Calculated properties

Task: estimate the vdW-DF-cx result for gamma-Ge3N4 (Fd-3m).
Answer: cell parameter a 8.243 Å
In the lab, Ge3N4 (Fd-3m) shows a = 8.213 Å (γ, spinel).

Q: What does G₀W₀@PBE give for Tl4Nb2S11 (P-1, #2) (on the r2SCAN+rVV10 structure)?
A: The computed VBM–CBM gap is 2.0 eV.

Task: estimate the optB86b-vdW result for weissbergite (thallium antimony disulfide).
Answer: cell parameter a 6.130 Å, lattice constant b 6.380 Å, c lattice constant 11.826 Å, unit-cell parameter α 102.43 deg, lattice angle β 97.39 deg and lattice angle γ 104.91 deg
Experimentally, it has a = 6.123, b = 6.293, c = 11.838 Å (on the paper's own axes).

Q: What does QSGW give for CaMg2Bi2 (P-3m1) (on the r2SCAN+rVV10 structure)?
A: The computed smallest valence-to-conduction band separation at the same k-point is 1.58 eV.

Q: What does PBE0 give for Na7Co2O6 (C2/c)?
A: The computed smallest valence-to-conduction band separation at the same k-point is 3.22 eV.

Q: What does DFT (PBE) give for InSb2S4Cl (C2/m, #12)?
A: The cell parameter a is 20.562 Å, the lattice constant b is 3.895 Å, the c lattice constant is 12.007 Å and the lattice angle β is 120.05 deg.
As measured, InSb2S4Cl (C2/m) has a = 19.877, b = 3.852, c = 11.484 Å (293 K, X-ray diffraction, on the paper's own axes).

Task: estimate the revTPSS result for CdI2-type GeI2 (P-3m1) (remark: it relaxed far from the starting structure).
Answer: E_f -0.3 eV atom⁻¹
Experiment gives it a formation enthalpy of -0.2689 eV/atom (powder, 298 K, solution calorimetry).

Task: estimate the DFT-LDA result for aluminium antimonide (AlSb) (F-43m, #216).
Answer: cell parameter a 6.108 Å
Experimentally, it has a = 6.136 Å (zincblende, 298 K).

Task: estimate the optB86b-vdW result for titanium dodecaberyllide (TiBe12) (I4/mmm, #139).
Answer: rigidity modulus μ of the isotropic aggregate 135 GPa, isotropic Young's modulus 299 GPa, isotropic Poisson ratio ν 0.107, elastic constant C11 353 GPa, elastic constant C12 0.2 GPa and elastic constant C13 33.2 GPa
Experimentally, it has a shear modulus of 128 GPa (D2b), a Young's modulus of 294.9 GPa (polycrystal, nanoindentation) and a Poisson's ratio of 0.099 (D2b).

Q: What does HLE17 give for cobalt titanium trioxide (CoTiO3) (R-3, #148) (on the r2SCAN+U structure)?
A: The computed smallest valence-to-conduction band separation at the same k-point is 2.07 eV.

Q: What does BLYP give for C15 PrPt2?
A: The cell parameter a is 7.988 Å.
When PrPt2 (Fd-3m) is measured, a = 7.709 Å (diffraction).

Q: What does HSEsol give for pentasilver orthoperiodate (Ag5IO6) (R-3c, #167)?
A: The computed VBM–CBM gap is 1.1 eV.
Measurements on it find a band gap of 1.4 eV (optical).

Task: estimate the r2SCAN meta-GGA result for chalcopyrite cadmium germanium diarsenide.
Answer: bulk modulus 61 GPa
As measured, it has a bulk modulus of 70 GPa.

Q: What does r2SCAN meta-GGA give for 1T-ZrS2 (P-3m1) (on the r2SCAN+D4 structure)?
A: The high-frequency dielectric constant is 7.89.
Experimentally, ZrS2 (P-3m1) has an electronic permittivity of 9.23 (in the basal plane, infrared reflectivity).

Q: What does r²SCAN+D3 give for EuGa2Se4 (Fddd, #70)?
A: The volume per atom is 26 Å³/atom.
Experiment gives it a volume of 26.18 Å³/atom (diffraction).

Task: estimate the vdW-DF3-opt2 result for CsSmCdSe3 (Cmcm).
Answer: volume per atom 32 Å³/atom
When it is measured, the volume is 31.66 Å³/atom (153 K, diffraction).

Q: What does G₀W₀@r²SCAN, plus r²SCAN's shift by spin-orbit coupling give for Cs5P5Se12 (P-4, #81) (on the r2SCAN+rVV10 structure)?
A: The computed smallest valence-to-conduction band separation at the same k-point is 3.00 eV.
In the lab, it shows an optical gap of 2.17 eV (approximate, absorption edge).

Task: estimate the rev-vdW-DF2 result for cubic nickel disulphide (remark: in its own antiferromagnetic order).
Answer: magnetic moment 0.0 μ_B/atom

Q: What does PBEsol-1/2 give for In2BP3O12 (P63/m, #176) (on the r2SCAN structure)?
A: The computed smallest valence-to-conduction band separation at the same k-point is 6.36 eV.

Task: estimate the DFT (PBE) result for C15 ScAl2 (Fd-3m, #227).
Answer: cell parameter a 7.587 Å
In the lab, it shows a = 7.58 Å (powder XRD).

Task: estimate the revTPSS result for Cs2MgGe3Se8 (P212121, #19).
Answer: E_f -0.8 eV atom⁻¹

Task: estimate the SCAN result for erbium aluminium garnet (Er3Al5O12) (Ia-3d, #230).
Answer: sound velocity, longitudinal 7.36 km/s, shear wave velocity 4.22 km/s and θD 637 K
Experiment gives it a Debye temperature of 630 K.

Task: estimate the r²SCANh result for bismuthinite (bismuth sulphide) (Pnma, #62).
Answer: highest Γ phonon frequency (with NAC) 314 cm-1

Q: What does HSE06 hybrid DFT give for PrRu4P12 (Im-3)?
A: The cell parameter a is 8.028 Å.
Experimentally, it has a = 8.049 Å (skutterudite).

Q: What does r²SCAN0 give for half-Heusler lithium zinc phosphide?
A: The E_f is -0.7 eV atom⁻¹.

Q: What does G₀W₀@r²SCAN, plus r²SCAN's shift by spin-orbit coupling give for ilmenite sodium metabismuthate (on the r2SCAN structure)?
A: The computed VBM–CBM gap is 3.0 eV.
As measured, it has a band gap of 2.6 eV.

Task: estimate the DFT-LDA result for zinc-blende AlP (F-43m).
Answer: rigidity modulus μ of the isotropic aggregate 47.2 GPa, isotropic Young's modulus 121 GPa, isotropic Poisson ratio ν 0.277, elastic constant C11 132 GPa, elastic constant C12 68.7 GPa and elastic constant C13 68.7 GPa

Task: estimate the PBE+D3 result for bcc elemental lithium (remark: from a calculation that gave no moduli).
Answer: elastic constant C11 16.2 GPa, elastic constant C12 15.3 GPa, elastic constant C13 15.3 GPa, elastic constant C33 16.2 GPa, elastic constant C44 11.7 GPa and elastic constant C66 11.7 GPa
Experiment gives it a C11 of 13.5 GPa (cubic, single crystal, 298 K, adiabatic), a C12 of 11.44 GPa (bcc, single crystal, 298 K) and a C44 of 8.8 GPa (298 K, EBSD-coupled nanoindentation).

Q: What does r²SCAN+D3 give for Bi3(TeO6)(BO3) (P63, #173)?
A: The cell parameter a is 8.757 Å and the c lattice constant is 5.833 Å.
When it is measured, a = 8.751, c = 5.898 Å (293 K, diffraction).

Task: estimate the r²SCANh result for LuFe2O4 (R-3m, #166) (remark: in its own antiferromagnetic order).
Answer: magnetic moment 0.0 μ_B/atom
In experiments on it, the saturation moment per atom is 0.4143 μB (charge-ordered layered rhombohedral-derived, magnetisation).

Task: estimate the revPBE result for D88 pentatitanium trisilicide.
Answer: cell parameter a 7.506 Å and c lattice constant 5.160 Å
Experiment gives Ti5Si3 (P63/mcm) a = 7.465 Å (hexagonal).

Q: What does vdW-DF3-opt2 give for potassium fluoride (KF) (Fm-3m, #225)?
A: The volume per atom is 19 Å³/atom.
As measured, it has a volume of 19.11 Å³/atom (diffraction).